Computed values

formula & symmetry & system & method & remark & result & observed \\
\hline
hexagonal CsCuTe & P-6m2 & - & DFT-PBEsol & - & elastic constant C13 11.91 GPa; elastic constant C33 46.00 GPa; elastic constant C44 13.66 GPa; Poisson's ratio (Hill average) 0.259; longitudinal speed of sound in a polycrystal 3.196 km/s; transverse speed of sound in a polycrystal 1.822 km/s & - \\
hexagonal zirconium monocarbide & P6/mmm & cell parameters taken from ZrO & SevenNet-0 (machine-learned potential) & - & lowest optical phonon at the zone centre (negative if imaginary) -298.1 cm⁻¹ & - \\
tetragonal ZrVW$_2$ & P4/mmm & cell parameters taken from NbVW$_2$ & DFT (LDA) & - & density of states within about 0.2 eV of the Fermi level 1.059 states/eV per atom; mean Fermi velocity 4.852 10⁵ m/s & - \\
rhombohedral Mg$_2$LaTaO$_6$ & R-3 & - & DFT-PBEsol & - & static dielectric constant 39.4 & - \\
cubic SrCaAuBi & F-43m & - & MACE-MPA-0 (machine-learned potential) & - & longitudinal speed of sound in a polycrystal 2.765 km/s; transverse speed of sound in a polycrystal 1.483 km/s; elastic Debye temperature 158.8 K & - \\
L10 NiFe & P4/mmm & +1% (110) biaxial strain & DFT-r2SCAN & - & magnetic moment 1.76 μB per atom & unstrained Fe0.5Ni0.5 (alloy, Fm-3m): saturation moment per atom = 1.65 μB (magnetisation) \\
tetragonal LaTiZnGe$_2$ & I-4m2 & - & DFT-r2SCAN & - & formation energy -0.67 eV per atom & - \\
trigonal Eu$_3$Mg$_2$Cu$_2$P$_4$ & P-3m1 & cell parameters taken from Ba$_3$Mg$_2$Cu$_2$P$_4$ & DFT-PBEsol & - & density of states within about 0.4 eV of the Fermi level 2.030 states/eV per atom; spin polarisation near the Fermi level 97.13 %; largest spin moment on one atom 6.874 μB & - \\
PtAs2 & Pa-3 & - & DFT-PBEsol & - & shear modulus (Hill average) 91.45 GPa; Young's modulus (Hill average) 229.5 GPa; elastic constant C11 325.0 GPa; elastic constant C12 71.58 GPa; elastic constant C44 73.35 GPa & - \\
cubic Hf$_4$PdPt$_3$Ge$_4$ & P-43m & - & PET-MAD-S 1.6 (machine-learned potential) & - & bulk modulus 151 GPa & - \\
tetragonal CsK$_2$Br$_3$ & I4/mmm & - & DFT-r2SCAN & - & theoretical smallest direct gap 4.871 eV & - \\
orthorhombic Fr$_2$Tl$_3$InCl$_6$ & Amm2 & - & DFT-r2SCAN & doubtful: the cells may differ in a second way, such as a distortion that only some of them made, so their differences needn't come from the stated change & volume 37.8 Å³ per atom & - \\
cubic LaAu$_4$Sb & F-43m & - & DFT-r2SCAN & without LO-TO splitting & highest zone-center phonon 176 cm⁻¹ & - \\
triclinic Rb$_3$LuBr$_4$Cl$_2$ & P-1 & - & DFT-HSE06 & - & formation energy -2.12 eV per atom & - \\
Ca6PtAg & Amm2 & +1.5% uniaxial strain along [010] & TM & - & theoretical band gap 0.00 eV & - \\
tetragonal HfRhNiZn & I-4m2 & - & mBEEF & - & density of states within about 0.2 eV of the Fermi level 0.317 states/eV per atom; mean Fermi velocity 6.186 10⁵ m/s & - \\